Cs2AgNbS4 (Fddd): theory against experiment

Volume. Calculations give 33.88 Å³/atom with HSE06, 31.84 Å³/atom with HSEsol, 34.39 Å³/atom with PET-OMat-S (machine-learned potential), 31.35 Å³/atom with PBEsol, 31.67 Å³/atom with PET-MAD-S 1.6+D3(BJ) (machine-learned potential), 33.19 Å³/atom with r²SCAN and 31.71 Å³/atom with r2SCAN+rVV10. In the lab it is 32.21 Å³/atom (diffraction).